Computed values

orthorhombic RbNaBi₂Ti₄O₁₂ (No. 38), in the KNaBi₂Ti₄O₁₂ lattice / GGA-PBEsol (remark: doubtful: it relaxed to a cell whose proportions differ from the given one's by over 8%) / hole mass (harmonic mean over directions): 1.503 m_e
monoclinic MoIrNi (No. 11), (001) biaxial strain, ε = -0.5% / HSE06 hybrid DFT / calculated band gap: 0.00 eV
Ca2WInO6 (Fm-3m) / GGA-PBEsol / lowest optical phonon at the zone centre (negative if imaginary): -220.4 cm⁻¹
Mn2Fe5Al (I4/mmm) / GGA-PBEsol (remark: doubtful) / spin polarisation near the Fermi level: 41.46 %
orthorhombic TaW₅Nb (No. 42) / r2SCAN+rVV10 / density of states within about 0.2 eV of the Fermi level: 0.394 states/eV per atom
rhombohedral GeIrF₆ (No. 148) / SevenNet-0 (machine-learned potential) / volume: 12.9 Å³ per atom
rhombohedral KTcCl₆ (No. 166) / r2SCAN meta-GGA / formation energy: -1.09 eV per atom
tetragonal Pu₄CeCo₃ (No. 140) / GGA-PBEsol (remark: doubtful) / lattice constant a: 10.28 Å / lattice constant c: 5.595 Å / density: 14.54 g/cm³ / mean distance to the nearest neighbour: 2.678 Å; vs experimental value: a = 10.73, c = 5.383 Å (diffraction)
tetragonal Cu₄RuAl₅ (No. 123) / r2SCAN meta-GGA / elastic constant C33: 227.7 GPa / elastic constant C44: 111.2 GPa / Poisson's ratio (Hill average): 0.288 / longitudinal speed of sound in a polycrystal: 6.281 km/s / transverse speed of sound in a polycrystal: 3.427 km/s / elastic Debye temperature: 483.6 K
orthorhombic HfAlGe (No. 63), (001) biaxial strain, ε = +0.75% / SOGGA / volume: 17.4 Å³ per atom
triclinic C₁₀H₂₀N₆NiO₈S₂ (No. 2) / DFT-LDA / calculated smallest direct gap: 1.310 eV
tetragonal CoPt₂Cu₅ (No. 139) / EAM (force field) / elastic constant C44: 102.6 GPa / Poisson's ratio (Hill average): 0.399 / longitudinal speed of sound in a polycrystal: 3.853 km/s / transverse speed of sound in a polycrystal: 1.579 km/s / elastic Debye temperature: 232.8 K
ε-Ti₂N, strained +4.5% in shear between [110] and [001] / GGA-PBEsol / density of states within about 0.2 eV of the Fermi level: 0.481 states/eV per atom / energy relative to the unstrained cell: 11.38 meV/atom / shear stress: 6.686 GPa
tetragonal BaSrCa₂S₈ (No. 89) / M08-SO / calculated band gap: 4.11 eV
tetragonal Ca₃Sc₂O₆ (No. 139) / GGA-PBEsol / lowest optical phonon at the zone centre (negative if imaginary): -108.1 cm⁻¹ / mean electronic relative permittivity: 4.149 / long-wavelength refractive index (mean over directions): 2.037 / birefringence (extraordinary less ordinary index): -0.008
tetragonal Au₂In₄Bi (No. 107) / r2SCAN meta-GGA / density of states within about 0.2 eV of the Fermi level: 0.386 states/eV per atom
Ba2BiAsO6 (Fm-3m) / r2SCAN meta-GGA / electron effective mass: 0.31 electron masses
hexagonal VZnGa (No. 194), at 6 gigapascals / PBEsol+DMFT / largest lasting moment of a d shell in the paramagnet: 1.196 μB / largest instantaneous moment of a d shell: 2.249 μB / mass enhancement of the quasiparticles: 2.348
trigonal Sn₂PtSe₆ (No. 164), in the Sn₂PtS₆ lattice / BEEF-vdW / elastic constant C33: 31.02 GPa / elastic constant C44: 6.59 GPa / Poisson's ratio (Hill average): 0.302
trigonal Nb₄Si₂BC (No. 149) / r2SCAN meta-GGA / formation energy: -0.63 eV per atom
CaPd4O8 (R-3m), +3% biaxial strain in the (0001) plane, other dimensions held / r2SCAN meta-GGA (remark: doubtful: the average over energy may be far from the value at the Fermi level itself, and can even change the other way) / density of states within about 0.4 eV of the Fermi level: 0.689 states/eV per atom
monoclinic Sr₂Fe₂BiPN (No. 8) / GGA-PBEsol / formation energy: -0.62 eV per atom
tetragonal CoCuAl (No. 107), at 8 gigapascals / r2SCAN meta-GGA / volume: 11.1 Å³ per atom
PbGe4SiN8 (I-4), -0.8% uniaxial strain along [001] / HSE06 hybrid DFT / mean transverse strain: 0.292 %